[r2SCAN] tetragonal Co1 Ge2 H6 Mg6 [I4/mmm, No. 139]: magnetic moment per atom = 0.00 μ_B/atom
[r2SCAN+rVV10] orthorhombic Ge1 O1 Ra3 [Pnma, No. 62]: formation enthalpy = -1.37 eV/atom
[r2SCAN+rVV10] orthorhombic rubidium palladium telluride (Rb₂PdTe₂) [Immm, No. 71]: lowest optical phonon frequency at Γ = 15 cm^-1, wavenumber of the highest vibrational mode at the Brillouin zone center with TO–LO splitting = 204 cm^-1
[r2SCAN+D3] orthorhombic H1 Li2 N1 [Pmmn, No. 59]: computed bandgap energy = 3.62 eV
[linear response in r2SCAN] cherepanovite (RhAs): λep (r2SCAN) = 0.45
[r2SCAN] cubic rhodium beryllium silicide (Rh₂BeSi) [Fm3̄m, No. 225]: magnetic moment per atom = 0.00 μ_B/atom
[BEEF-vdW] orthorhombic lutetium scandium osmium carbide (Lu₂ScOsC₄) [Immm, No. 71]: formation enthalpy = -0.33 eV/atom
[r2SCAN+rVV10] trigonal sodium scandium selenide (NaScSe₂) [P3m1, No. 156]: ε(0) = 12.6
[PBEsol] tetragonal AuTl₂ intermetallic [I4/mcm, No. 140]: ωln = 4.2 meV, defect-free London length λL = 48 nm, ξ_clean = 314 nm, relative spread of the superconducting gap Δk across the Fermi surface = 19 %, λ × mean-squared phonon energy = 26 meV²
[PBEsol] hexagonal LuCuSn intermetallic [P6₃mc, No. 186]: square-wire resistivity ρ (w = 8 nm, T = 300 K) = 46.8 μΩ·cm
[HSE06] monoclinic lithium scandium tantalum oxide (Li₅Sc₂TaO₈) [C2, No. 5]: magnetic moment per atom = 0.00 μ_B/atom
[r2SCAN+rVV10] TlReO4 [I41/a]: mean refractive index change per unit pressure = 47.68 10⁻³ per GPa, largest longitudinal-mode acousto-optic figure of merit = 128.4 10⁻¹⁵ s³/kg, max. Brillouin FOM (n⁷p²/ρv) = 1202.9 10⁻⁹ m² s/kg
[PBEsol with the coupling to phonons] rhombohedral N1 O1 Sc2 [R3̄m, No. 166]: Sommerfeld coefficient = 3.37 mJ/(mol K²)
[r2SCAN+rVV10] KPb2SbTe4 [P63/mmc]: formation enthalpy = -0.55 eV/atom
[HSE06] hexagonal yttrium bromide (YBr₃) [P6₃/mmc, No. 194]: computed direct band gap = 3.69 eV
[r2SCAN, at 300 K with vibrations] hexagonal ErGa₂ intermetallic [P6/mmm, No. 191]: mean atomic volume at T = 300 K (r²SCAN, lattice vibrations included) = 20.41 Å³ per atom; vs observed: volume 20.26 Å³/atom (diffraction)
[r2SCAN+rVV10] PbSnCl4 [P21/m]: average volume per atom = 25.9 Å³ per atom
[r2SCAN+U] TlMnIO6 [P312]: magnetic moment per atom = 0.00 μ_B/atom
[r2SCAN+rVV10] CsBaP [P4/nmm]: magnetic moment per atom = 0.00 μ_B/atom
[HSE06] Cu2SbAsS4 [P21/c]: computed bandgap energy = 1.53 eV
[r2SCAN] Sr2PdPtP2 [Imm2]: formation enthalpy = -1.17 eV/atom
[r2SCAN with spin-orbit coupling] orthorhombic LiCaBi intermetallic [Pnma, No. 62]: r2SCAN VBM valley splitting = 0.000 meV
[r2SCAN] Na3BN2 [P42/mnm]: magnetic moment per atom = 0.00 μ_B/atom
[r2SCAN, harmonic] orthorhombic lanthanum technetium germanide (LaTc₄Ge₂) [Cmmm, No. 65], element: Ge: lowest zone-centre optical mode frequency calculated with r2SCAN (negative if imaginary) = 102 cm^-1, highest Γ-point phonon frequency without LO-TO splitting (r2SCAN) = 296 cm^-1, lowest wavenumber of the cell-doubling phonons calculated with r2SCAN (negative if imaginary) = 63 cm^-1, wavenumber of the largest imaginary mode at the r²SCAN level (written as negative, 0 if absent) = 0 cm^-1, ω_max (r2SCAN) = 299 cm^-1, ⟨ωph⟩ (r2SCAN) = 180 cm^-1
[optB88-vdW] CsSnP [P3m1]: average volume per atom = 34.0 Å³ per atom
[HSE06] triclinic mercury tin fluoride (Hg₃SnF₆) [P1̄, No. 2]: computed direct band gap = 2.82 eV
[HSE06] MgTiNi2Sb2 [I-42d]: computed bandgap energy = 0.54 eV; vs observed: MgTiNi2Sb2 (alloy, F-43m): band gap 0.22 eV (thermal activation of electrical conductivity)
[r2SCAN, of the electrons alone, at long wavelengths] orthorhombic C2 Hg1 I1 K1 N2 [Cmcm, No. 63]: birefringence Δn = 0.152, real part of the refractive index = 1.839
[r2SCAN] orthorhombic Cl1 Mg2 Na1 Se2 [Pmc2₁, No. 26], spin-unpolarized: average volume per atom = 27.2 Å³ per atom
[r2SCAN] Ra2LuSbO6 [Fm-3m]: mean longitudinal optical phonon energy ħω_LO = 59 meV
[r2SCAN] SrCaIBr3 [P21]: average volume per atom = 33.9 Å³ per atom
[r2SCAN] cubic CaMgCd₂ intermetallic [Fm3̄m, No. 225]: density = 5.02 g/cm³, formation energy with respect to competing phases = 4 meV per atom, cohesive energy of the solid = 1.76 eV/atom, N(EF) = 0.52 per eV per atom